1. Cu3SrGe4O12 (space group Im-3), -1% (001) biaxial strain: HSE06 hybrid DFT magnetic moment 0.15 μ_B/atom
2. CrSiTe3 (space group R-3): rev-vdW-DF2 magnetic moment 0.60 μ_B/atom; vs lab value: saturation moment per atom = 0.56 μB (single crystal, 2 K, vibrating sample magnetometry)
3. Ni9CoFe2 (space group P4/mmm): r2SCAN meta-GGA magnetic moment 1.21 μ_B/atom
4. γ′-AlNi3, under uniaxial strain of +1.6% in the [111] direction: vdW-DF2 magnetic moment 0.17 μ_B/atom; vs lab value: unstrained AlNi3 (L12, Pm-3m): saturation moment per atom = 0.0575 μB
5. UNa2S3 (space group C2/m): DFT (PBEsol) magnetic moment 0.33 μ_B/atom
6. Al2MnGe (space group Cmcm), +3% (010) biaxial strain: optB86b-vdW magnetic moment 0.00 μ_B/atom
7. Cu4Fe3 (space group R3), +4.5% (10-10) biaxial strain: HSE12 (remark: doubtful: the cells may be in different spin or electronic states, so their differences needn't come from the stated change) magnetic moment 1.38 μ_B/atom
8. LiFeBr2I2 (space group C2), -0.75% biaxial strain in the (001) plane: HSEsol magnetic moment 0.00 μ_B/atom